{"compound": "AsRuSb", "space_group": "Pmn2_1", "method": "DFT-r2SCAN", "volume per atom [Å^3/atom]": 19.1}
{"compound": "Hf2NbSi4Ti", "space_group": "Pmmm", "method": "PET-OMat-S (machine-learned potential)", "ΔE_f [eV per atom]": -0.43}
{"compound": "delta-GaSe", "space_group": "P63mc", "system": "+2.4% biaxial strain in the (0001) plane", "method": "HSE06@PBE", "calculated smallest direct gap [eV]": 0.949, "measured": "GaSe (P63mc): band gap 3.5 eV (film, 1 layer, 77 K, scanning tunnelling spectroscopy)"}
{"compound": "1T-iridium ditelluride", "method": "RPBE", "calculated E_gap [eV]": 0.00, "measured": "IrTe2 (C2/m): band gap 0 eV (a metal, no gap)"}
{"compound": "Cd4Mg2S3Se3", "space_group": "P3m1", "method": "revTPSS", "electron effective mass m* [mₑ]": 0.15}
{"compound": "BaBrNSr", "space_group": "R3m", "system": "+2.4% uniaxial strain along [0001], other dimensions held", "method": "HSE06@PBE", "calculated E_gap [eV]": 2.68}
{"compound": "MgZnAl4O8", "space_group": "F-43m", "system": "+3.6% biaxial strain in the (001) plane, other dimensions held", "method": "DFT-PBE", "mean nearest-neighbour distance [Å]": 1.959, "d_min(O–first shell) [Å]": 1.945, "longest O–X distance (X = first-shell neighbor) [Å]": 2.030}
{"compound": "Ga2AlP3", "space_group": "C2221", "method": "GFN1-xTB (tight binding)", "E − E(C222 ordering) [meV per atom]": -1.040}
{"compound": "NbP2Ta", "space_group": "P3m1", "method": "DFT-r2SCAN", "mean density of states in a window of roughly ±0.4 eV centred on E_F [states/eV per atom]": 0.537}
{"compound": "Ga2NiRh4Sb", "space_group": "Pbam", "method": "DFT-PBE", "net magnetic moment μ [μB/atom]": 0.00}
{"compound": "MoO8V3", "space_group": "C2/m", "system": "+1.5% biaxial strain in the (001) plane, other dimensions held", "method": "DFT-r2SCAN", "mean nearest-neighbour distance [Å]": 1.946, "d_min(V–first shell) [Å]": 1.950, "longest V–X distance (X = first-shell neighbor) [Å]": 2.004}
{"compound": "MnNbV", "space_group": "Imma", "method": "DFT-PBE", "calculated E_gap [eV]": 0.00}
{"compound": "ferric bromide (FeBr3)", "space_group": "R-3", "system": "+2.4% biaxial strain in the (0001) plane, other dimensions held", "method": "HSE03", "calculated E_gap [eV]": 2.01}
{"compound": "CaGa2", "space_group": "P6/mmm", "system": "started as P6/mmm", "method": "DFT-PBEsol", "volume per atom [Å^3/atom]": 21.2}
{"compound": "CuO2Zn", "space_group": "P-4m2", "method": "DFT (LDA)", "net magnetic moment μ [μB/atom]": 0.25}
{"compound": "As3Ga4Sb", "space_group": "Cm", "method": "DFT-PBEsol", "average Ga-site bond length (4 nearest neighbors) [Å]": 2.504}
{"compound": "AlInO3", "space_group": "P6_3/mmc", "system": "at 1.5 GPa", "method": "PET-OMat-S (machine-learned potential)", "volume per atom [Å^3/atom]": 11.2}
{"compound": "HfN6Ta3Zr2", "space_group": "Pmm2", "system": "-0.5% biaxial strain in the (010) plane", "method": "PET-MAD-S 1.6 (machine-learned potential)", "strain-induced change in total energy [meV per atom]": 0.870, "average in-plane stress (tensile positive) [GPa]": -2.514}
{"compound": "TNSe (Ta2NiSe5)", "system": "isolated sheet, +4.5% biaxial strain in its plane", "method": "DFT-PBE", "E_vac − E_VBM [eV]": 5.11}
{"compound": "AgK5S3", "space_group": "P-62m", "system": "+1.5% biaxial strain in the (0001) plane", "method": "HSE06@PBE", "calculated smallest direct gap [eV]": 2.094}
{"compound": "Se4SnZn3", "space_group": "P4/mmm", "method": "DFT-PBE", "remark": "doubtful", "mean density of states in a window of roughly ±0.2 eV centred on E_F [states/eV per atom]": 0.211}
{"compound": "CoCuNi2", "space_group": "P4mm", "system": "-3% biaxial strain in the (001) plane", "method": "DFT-PBE", "strain perpendicular to the (001) plane [%]": 3.552}
{"compound": "C2Hf2N3Nb3", "space_group": "R3m", "system": "at 6 GPa", "method": "DFT-r2SCAN", "remark": "doubtful: two programs disagree under PBEsol", "c lattice constant [Å]": 38.51}
{"compound": "CHf3N3Zr", "space_group": "R3m", "method": "PET-OMat-S (machine-learned potential)", "volume per atom [Å^3/atom]": 12.0}
{"compound": "α′-Ag3In", "space_group": "Pm-3m", "system": "+3% uniaxial strain along [001]", "method": "DFT-r2SCAN", "remark": "doubtful: the k-mesh, or the interpolation on it, may be too coarse", "lowest zone-centre optic mode frequency (negative when imaginary) [1/cm]": 82.50}
{"compound": "Pt4Pd2GeSi2", "space_group": "Immm", "method": "PET-OMat-S (machine-learned potential)", "volume per atom [Å^3/atom]": 16.2}
{"compound": "InGa2BAs4", "space_group": "P3m1", "method": "GFN1-xTB (tight binding)", "remark": "without LO-TO splitting", "ω_max(Γ) [1/cm]": 562}
{"compound": "Pb3CdSe4", "space_group": "C2/m", "system": "+1.5% biaxial strain in the (100) plane", "method": "PET-MAD-S 1.6 (machine-learned potential)", "strain-induced change in total energy [meV per atom]": 2.276, "average in-plane stress (tensile positive) [GPa]": 0.908}
{"compound": "Ge4P2BrCl", "system": "sheet, +6% uniaxial strain in its plane, at right angles to a shortest lattice vector", "method": "DFT-PBEsol", "resulting in-plane strain in the transverse direction [%]": -0.642}
{"compound": "Ta2TiNbO8", "space_group": "Imm2", "method": "DFT-PBE", "ρ [g/cc]": 7.421, "mean nearest-neighbour distance [Å]": 2.017, "unit-cell edge length a [Å]": 6.828, "lattice constant b [Å]": 6.905, "c lattice constant [Å]": 5.986, "average Nb-site bond length (6 nearest neighbors) [Å]": 2.078}
{"compound": "Al3In2NP4", "space_group": "R3m", "system": "at 6 GPa", "method": "DFT-PBEsol", "unit-cell edge length a [Å]": 3.746, "c lattice constant [Å]": 46.77, "ρ [g/cc]": 3.931, "mean nearest-neighbour distance [Å]": 2.239, "d_min(Al–first shell) [Å]": 1.865, "longest Al–X distance (X = first-shell neighbor) [Å]": 2.314}
{"compound": "NbS4W", "space_group": "P-6m2", "system": "-0.8% biaxial strain in the (0001) plane", "method": "vdW-DF-C09", "mean density of states in a window of roughly ±0.2 eV centred on E_F [states/eV per atom]": 0.423, "strain-induced change in total energy [meV per atom]": 1.957, "average in-plane stress (tensile positive) [GPa]": -2.311}